At the PBE level, InTe in Pm-3m shows a B0 of 38 GPa. As measured, InTe (Pm-3m) has a bulk modulus of 90.2 GPa (8-coordinate, high-pressure phase).
According to rVV10, WMoSe4 in P-3m1 has a B0 of 51 GPa.
According to MACE-MPA-0 (machine-learned potential), Sc2LaAlO6 in R3 has a B0 of 148 GPa.
According to PBEsol, AgNaClBr in #160 has a B0 of 34 GPa.
At the SevenNet-0 (machine-learned potential) level, Li2CaMgP2O8 in P-3 shows a B0 of 86 GPa.
At the GFN1-xTB (tight binding) level, hcp Ag in P63/mmc shows a B0 of 112 GPa. As measured, Ag (fcc, Fm-3m) has a bulk modulus of 103 GPa (isothermal).
According to MACE-MPA-0 (machine-learned potential), ordered Sn0.75Si0.25O2 in #148 has a B0 of 233 GPa.
According to PBEsol, double perovskite BiYBa2O6 in #225 has a B0 of 127 GPa.
At the SevenNet-l3i5 (machine-learned potential) level, zinc-blende ZnS shows a B0 of 70 GPa. Experimentally, it has a bulk modulus of 77.1 GPa (cubic).
At the PET-OMat-S+D3(BJ) (machine-learned potential) level, TiSiC2 in P3m1 shows a B0 of 183 GPa.
At the PBE level, GaIn2SbAs2 in #44 shows a B0 of 47 GPa.
At the PBEsol level, YPb3 in Pm-3m shows a B0 of 57 GPa.
At the LDA level, ordered SnSe0.5Te0.5 in #166 shows a B0 of 55 GPa.
According to r²SCAN, ordered AgScTe0.5Se1.5 in #42 has a B0 of 49 GPa.
At the PBE+D3(BJ) level, rock-salt ZnO in Fm-3m shows a B0 of 178 GPa. When it is measured, the bulk modulus is 202.5 GPa (powder, 300 K, high-pressure X-ray diffraction).
At the SCAN level, Al in Fm-3m shows a B0 of 80 GPa. When it is measured, the bulk modulus is 77 GPa (approximate value).
According to BLYP, Mg3ZnN in Pm-3m has a B0 of 74 GPa.
According to MACE-MPA-0 (machine-learned potential), MoHfCN in #156 has a B0 of 259 GPa.
According to LDA, AlInO3 in #221 has a B0 of 203 GPa.
At the r²SCAN level, diamond cubic silicon shows a B0 of 97 GPa. In experiments on it, the bulk modulus is 97.9 GPa (diamond anvil XRD).
At the MACE-MPA-0 (machine-learned potential) level, ordered FeGe0.25Si0.75 in #146 shows a B0 of 172 GPa.
According to EAM (force field), Pt2AgCu5 in Cmmm has a B0 of 132 GPa.
According to LDA, indium arsenide in #186 (using the InP cell parameters) has a B0 of 95 GPa. Measurements on unstrained InAs (F-43m) find a bulk modulus of 58 GPa.
According to PET-OMat-S (machine-learned potential), TiIn2FeO6 in #187 has a B0 of 144 GPa.